Ni in Fm-3m, no. 225 was studied in vdW-DF-cx, where its density of states within about 0.2 eV of the Fermi energy equals 1.659 states/eV per atom, its mean Fermi velocity ⟨v_F⟩ equals 2.811 10⁵ m/s, its spin polarization near E_F equals -79.36 %, its polycrystalline shear modulus in the Voigt-Reuss-Hill approximation equals 102.0 GPa, its Hill Young's modulus E_H equals 265.2 GPa and its C11 equals 303.8 GPa. When it is measured, the shear modulus is 78 GPa (approximate value), the Young's modulus is 200 GPa (fcc, 298 K) and the C11 is 246.5 GPa (cubic, single crystal, 298 K).
ReMoO6 in P4/nmm, no. 129 was studied in DFT (PBEsol) (remark: doubtful), where its density of states within about 0.4 eV of the Fermi energy equals 0.153 states/eV per atom.
Within HSE06+D3(BJ), Cs6OBr4 in R-3c, no. 167 is found to have a calculated VBM–CBM gap of 2.9 eV.
TiIn3O6 in R3, no. 146 was studied in DFT (PBEsol), where its volume equals 12 Å³/atom.
Within EAM (force field), Fe5Cu3 in I4/mmm, no. 139 is found to have a polycrystalline shear modulus in the Voigt-Reuss-Hill approximation of 32.45 GPa, a Hill Young's modulus E_H of 89.28 GPa, a C11 of 205.4 GPa, a C12 of 40.87 GPa, a C13 of 111.6 GPa and a C33 of 140.0 GPa.
A sheet of GeSe (-3% biaxial strain in its plane) was studied in DFT-LDA (remark: doubtful: the k-points may have missed a band edge, or a crossing of bands), where its calculated direct band gap equals 0.565 eV.
Within PET-OMat-S (machine-learned potential), MnZnSe2 in C2/m (-1% biaxial strain in the (001) plane) is found to have a strain-induced change in total energy of 1.533 meV atom⁻¹ and a mean in-plane stress σ_∥ (positive = tensile) of -1.247 GPa.
ordered HgS0.8Se0.2 in R3m, no. 160 was studied in MACE-MPA-0 (machine-learned potential), where its K_0 equals 46 GPa.
Within SevenNet-0 (machine-learned potential), a sheet of NbSn2STe4Se is found to have a ΔH_f of -0.4 eV/atom.
cubic diamond (C) (at 1.5 GPa) was studied in r²SCAN+rVV10, where its volume equals 6 Å³/atom. When C (Fd-3m) at ambient pressure is measured, the volume is 5.67 Å³/atom (303 K, diffraction).
Within DFT (PBEsol), AlGaPAs in Pmc21, no. 26 (at 1.5 GPa) (remark: doubtful) is found to have a mean clamped-ion dielectric constant of 10.16 and an isotropically averaged refractive index n(λ → ∞) of 3.188.
full-Heusler LiPd2Ge was studied in PET-OMAD-S (machine-learned potential) (remark: without LO-TO splitting), where its highest Γ-point phonon frequency equals 411 1/cm.
Within r2SCAN meta-GGA, Hf2ZrMoC4 in C2/m, no. 12 is found to have a density of states within about 0.2 eV of the Fermi energy of 0.342 states/eV per atom.
Mg3Sb2 in Pn-3m, no. 224 was studied in PBE+D4, where its calculated VBM–CBM gap equals 0.4 eV. Experimentally, Mg3Sb2 (α, P-3m1) has a band gap of 0.82 eV (298 K).
Within DFT (PBE), Pt2IrIn in P4/mmm, no. 123 is found to have a volume of 16 Å³/atom.
Within PET-MAD-S 1.6 (machine-learned potential), Li2ClF in P4/mmm, no. 123 is found to have a ΔH_f of -2.4 eV/atom.